| compound | space group | system | method | result | experiment |
|---|---|---|---|---|---|
| cubic NiAs2 | Fm-3m, no. 225 | +0.5% [110] uniaxial strain | DFT (PBEsol) | volume 16 Å³/atom | unstrained NiAs2 (Pnnm): volume 16.29 Å³/atom (diffraction) |
| ThCr2Si2-type PrCo2Si2 | I4/mmm, no. 139 | - | DFT (PBE) | volume 15 Å³/atom | - |
| hexagonal Nb5N6 | P63/mcm, no. 193 | - | PET-OMAD-S (machine-learned potential) | volume 11 Å³/atom | volume 11.02 Å³/atom (diffraction) |
| tetragonal Zr2Ge2PI | P4mm, no. 99 | - | DFT (PBE) | density 6.403 g/cm³; mean distance to the nearest neighbour 2.751 Å; lattice constant a 3.700 Å; lattice constant c 9.200 Å; mean distance from the I site to its 5 nearest neighbours 3.074 Å | - |
| tetragonal Sr2HfSnO6 | I4/m, no. 87 | (001) in-plane biaxial strain of -3%, no out-of-plane cell relaxation | DFT (PBEsol) | energy relative to the unstrained cell 29.84 meV/atom; mean in-plane stress, positive in tension -12.41 GPa | - |
| monoclinic ordered Sn0.5Ge0.25Si0.25O2 | Pm, no. 6 | biaxially strained by +0.5% in the (001) plane | GW (G₀W₀@PBE) | calculated smallest direct gap 2.735 eV | - |
| rhombohedral Ca2Cr15Ga2 | R-3m, no. 166 | - | DFT (PBE) | net moment 0.0 μB/atom | - |
| WSe2 | - | nanosheet, using the WS2 cell parameters | DFT (PBEsol) | calculated band gap 1.4 eV | - |
| ordered As2S1.5Te1.5 | - | nanosheet | HSE06@PBE | ionization energy 4.9 eV | - |
| MnN | P63mc | - | r2SCAN meta-GGA | net moment 1.1 μB/atom | - |
| orthorhombic ordered Sc0.625In0.375N | Pmm2, no. 25 | +0.8% [010] uniaxial strain | PW91 | mean electron mass 0.34 m_e | - |
| trigonal PtPb2 | P-3m1, no. 164 | - | PBE+D3(BJ) | density 13.07 g/cm³; mean distance to the nearest neighbour 2.796 Å; lattice constant a 3.835 Å; lattice constant c 6.077 Å; mean distance from the Pb site to its 3 nearest neighbours 2.796 Å | - |
| monoclinic Co2PtNiSi4 | Pm, no. 6 | biaxially strained by -0.5% in the (001) plane | WC | density of states within about 0.2 eV of the Fermi level 0.255 states/eV per atom | - |
| tetragonal TiMg | P4/mmm, no. 123 | - | DFT (PBE) | energy of formation 0.2 eV/atom | - |
| monoclinic LaTaO4 | - | +1% [010] uniaxial strain | r2SCAN meta-GGA | hole mass (harmonic mean over directions) 2.087 m_e; energy relative to the unstrained cell 0.820 meV/atom; uniaxial stress, positive in tension 2.104 GPa | - |
| tetragonal Ba2HfCrO6 | P4/mmm, no. 123 | - | SevenNet-l3i5 (machine-learned potential) | elastic constant C44 84.96 GPa | - |